Compound  Space group  Case  Theory  V/N [Å3/atom]  experiment
ZnO  F-43m, no. 216  -  PET-MAD-S 1.6+D3(BJ) (machine-learned potential)  12  ZnO (P63mc): volume 11.90 Å³/atom (298 K, diffraction)
Cu2H2OS  Pm  -  DFT (PBE)  12  -
NbKO3  Pm-3m, no. 221  -  DFT (PBE)  13  NbKO3 (P4mm): volume 12.98 Å³/atom (diffraction)
Ga2BAl3N6  P31m, no. 157  -1% biaxial strain in the (0001) plane  DFT (PBEsol)  10  -